First-principles data

With HSE12s, we obtain for the (100) surface of NbMo2Al8 (C2/m) (9.1 Å film) an electron work function of 3.76 eV.
Calculations on a neutral Ti-on-Nb antisite in TiNbMo6 (Amm2) (32-atom cell) with r2SCAN+SOC yield a DOS within ~0.4 eV of E_F of 0.664 states/eV per atom.
Calculations on a Hf_Zr[0] center (site 1 of 2) in monoclinic ordered Hf0.6Zr0.4N (#8) (30 atoms per supercell, pure elements as reference) with GGA-PBEsol yield a defect formation enthalpy ΔH_f of -0.05 eV.
With r²SCAN, we obtain for a Ti_In center in monoclinic In2GeSiO7 (#8) (1 out of 6) a substitution energy E_sub of -3.03 eV.
With r2SCAN+D3(BJ)-ATM, we obtain for the (11-20) face of hexagonal Nb4AlGeC2 (#187) (7.9 Å thick layer) a γ_surf of 2.73 J m⁻².
With HSE, we obtain for a Br_O center in rock salt zinc oxide (1 out of 16) a computed largest gap near E_F of 2.084 eV and a computed E_gap (HOMO-LUMO) of 0.000 eV. As measured, undoped ZnO (P63mc) has a band gap of 3.4 eV (298 K).
With r²SCAN, we obtain for a V_Si[0] center (next to 1 Ge and 3 Si) in orthorhombic ordered Ge0.25Si0.75 (#59) (32-atom cell, Si-rich growth conditions) a defect formation enthalpy ΔH_f of 3.95 eV.
With HSE, we obtain for a neutral S vacancy (site 1 of 2) in La8P4S3 (C2/m) (30-atom cell) a DOS within ~0.4 eV of E_F of 0.481 states/eV per atom.
Calculations on Ag substituting for Zn (site 2 of 2) in Mg4Zn3O7 (I4/mmm) (6.67% Ag) with SCAN+rVV10 yield a net spin magnetisation per cell of 1 Bohr magnetons and a highest spin moment of any atom of 0.415 Bohr magnetons.
Calculations on a Sr_Ba center in orthorhombic BaPdAuGe2 (#67) (1 out of 6) with r2SCAN+SOC yield a DOS within ~0.4 eV of E_F of 0.466 states/eV per atom.
With vdW-DF2, we obtain for Cu substituting for Si in orthorhombic SiSe2 (Ibam) (1 in 12) (remark: doubtful: it includes the strain energy of another functional's geometry) a substitution energy E_sub of 2.44 eV.
With GGA-PBEsol, we obtain for the (11-20) surface of CaCu2Al (R3m) (4.2 Å film) a γ_surf of 1.18 J m⁻².
With HISS, we obtain for the (10-10) surface of BaMgAu2Zn2 (P-3m1) (15.6 Å film) (remark: doubtful: it includes the strain energy of another functional's geometry) a γ_surf of 0.97 J m⁻².
With GGA-PBEsol, we obtain for the (010) face of orthorhombic ordered Cd0.5Zn0.5S (#26) (13.8 Å thick layer) an electron affinity of 4.14 eV.
Calculations on tetragonal TiAgAl2 (#119) with EAM (force field) (remark: doubtful: it relaxed to a cell whose proportions differ from the given one's by over 8%) yield an average volume per atom of 17.3 A^3/atom.
With GGA-PBEsol, we obtain for hexagonal Ti3Cr2Si3 (#193) a DOS within ~0.4 eV of E_F of 0.779 states/eV per atom.
With GGA-PBEsol, we obtain for the (010) face of monoclinic BaAsF (#12) (4.5 Å thick layer) an electron work function of 2.84 eV.
With SevenNet-l3i5 (machine-learned potential), we obtain for tetragonal Ni12AlSi3 (#123) a compression modulus of 205 GPa.
With GGA-PBEsol, we obtain for monoclinic Ti6N5 (#12) a DOS within ~0.4 eV of E_F of 0.401 states/eV per atom.
Calculations on orthorhombic CaMgLaPt2 (#22) with WC (remark: doubtful: it includes the strain energy of another functional's geometry) yield a mixing enthalpy with respect to I4/mmm Mg2LaPt2 and I4/mmm Ca2LaPt2 of 8.081 meV atom⁻¹.
Calculations on a H_i[0] center in hexagonal Ba2Sr3Ga5Sn (#187) (supercell size: 33 atoms) with HISS yield a DOS within ~0.4 eV of E_F of 0.238 states/eV per atom.
Calculations on the (110) surface of Nb2MoZn (P4/mmm) (6.9 Å film) with GGA-PBEsol yield a DOS within ~0.2 eV of E_F of 0.990 states/eV per atom.
With HSE, we obtain for the (100) surface of Pb4SnS5 (I4/m) (18.6 Å film) (remark: doubtful: the cells may differ in a second way, such as a distortion that only some of them made, so their differences needn't come from the stated change) a computed energy gap of 1.45 eV. In the lab, bulk Pb0.8Sn0.2S (alloy, Pnma) shows a band gap of 1.22 eV (295 K, diffuse reflectance).
With HSE, we obtain for the (10-11) surface of Pt6Zn8Al (R-3) (11.7 Å film) (remark: doubtful: it includes the strain energy of another functional's geometry) a γ_surf of 1.27 J m⁻².